Calculated properties

Q: What does HSE give for BaSrCuGa (space group R3m)?
A: The theoretical band gap is 0.00 eV.

Q: What does evGW@r2SCAN give for ScCuSeTe (space group No. 166)?
A: The theoretical band gap is 1.86 eV.

Q: What does HISS give for cadmium metastannate (CdSnO$_{3}$) (space group No. 63)?
A: The volume is 11.8 A^3/atom.

Task: estimate the r²SCAN result for Cs$_{3}$Ag$_{3}$P$_{2}$ (space group No. 166) (remark: without LO-TO splitting).
Answer: top zone-centre optical mode 299 cm^-1

As measured, unstrained MgGeO3 (Pbca) has an optical gap of 5.68 eV (polycrystal, 295 K, diffuse reflectance).
Q: What does r²SCAN give for ilmenite-type magnesium metagermanate (space group No. 148) (under uniaxial strain of -1% in the [0001] direction)?
A: The theoretical band gap is 4.87 eV.

Q: What does HSE give for CaY$_{2}$Pt$_{2}$Au (space group No. 107)?
A: The theoretical band gap is 0.00 eV.

Q: What does PBEsol+SOC give for CaLa$_{2}$VO$_{6}$ (space group No. 148)?
A: The net magnetic moment μ is 0.10 Bohr magnetons per atom.

Q: What does PET-MAD-S 1.6 (machine-learned potential) give for Ta$_{4}$NbW (space group No. 12)?
A: The arithmetic mean of the Voigt and Reuss shear moduli is 39.04 GPa, the polycrystalline Young's modulus (Hill) is 107.2 GPa, the Γ-point frequency of the computational cell's topmost phonon branch is 172.0 cm^-1, the Ta$_{5}$W–Nb$_{5}$W mixing energy (C2/m endmembers as reference) is -7.633 meV atom⁻¹, the Poisson's ratio (Voigt–Reuss–Hill average) is 0.373 and the polycrystalline P-wave velocity is 3.508 km/s.